| compound | space group | case | method | remark | result | experiment |
|---|---|---|---|---|---|---|
| Ag2 Mo3 O16 Te3 | C2, no. 5 | - | DFT-HSE06 | - | calculated largest energy gap near the Fermi level 3.285 eV; calculated energy separation between the highest filled and lowest empty states 3.285 eV | band gap = 2.85 eV |
| Si4 Ta1 W1 | C2/m, no. 12 | substitutional Sb on the Si site (next to 5 Si, 4 Ta and 1 W), substituted fraction x = 1/24 | rev-vdW-DF2 | doubtful: it includes the strain energy of another functional's geometry | substitution energy 2.11 eV | - |
| hexagonal delafossite ScCuO2 | - | substitutional Lu on the Sc site, 5.56% Lu substitution | DD-PBE0 | - | calculated largest energy gap near the Fermi level 3.849 eV; calculated energy separation between the highest filled and lowest empty states 3.849 eV | undoped ScCuO2 (phase not stated): optical gap = 3.3 eV |
| In2 Ru1 | P4/mmm, no. 123 | substitutional Cd on the In site, substituted fraction x = 1/16 | DFT-PBEsol | - | electronic density of states near the Fermi level (within about 0.4 eV) 0.477 states/eV per atom | - |
| Ir1 Rh2 Ta3 | P4/mmm, no. 123 | (101) facet, slab thickness = 11.0 Å | HISS | - | work function Φ 4.27 eV | - |
| Fe4 Ge2 Hf1 | P42/mnm, no. 136 | neutral missing Fe atom, calculated in a cell of 28 atoms | DFT-r2SCAN | - | electronic density of states near the Fermi level (within about 0.4 eV) 0.593 states/eV per atom; spin polarization near the Fermi level -27.17 %; total spin magnetic moment of the cell 36.88 μ_B; maximum local spin moment 2.850 μ_B | - |
| Cs1 K1 Na2 Te2 | C2/m, no. 12 | substitutional Hg on the Na site, substituted fraction x = 1/8 | DFT-r2SCAN | - | substitution energy 1.88 eV | - |
| P1 Te2 Y3 | P-3m1, no. 164 | (10-10) facet, slab thickness = 3.6 Å | DFT-PBEsol | - | work function Φ 4.11 eV | - |
| Br6 Cr1 Li1 Rb2 | P-3m1, no. 164 | (10-10) facet, slab thickness = 12.6 Å | PBEsol+DMFT | - | largest paramagnetic-state d-shell local moment at long times 3.159 μ_B; maximum instantaneous local moment of a d shell 3.329 μ_B | - |
| N2 Ta1 Ti2 V1 | P4mm, no. 99 | - | SCAN+rVV10 | doubtful: it includes the strain energy of another functional's geometry | ΔH_mix relative to TiVN (P4/nmm) and TiTaN (P4/nmm) 27.89 meV/atom | - |
| As1 Mn1 O8 Y2 | I-4m2, no. 119 | (100) facet, slab thickness = 3.5 Å | DFT-r2SCAN | - | γ_surf 0.73 J m⁻² | - |
| Au2 Ba1 Ga2 | P4/nmm, no. 129 | neutral missing Ga atom (5-fold site), 40-atom simulation cell, with respect to the elemental phases | DFT-r2SCAN | - | E_form 0.84 eV | - |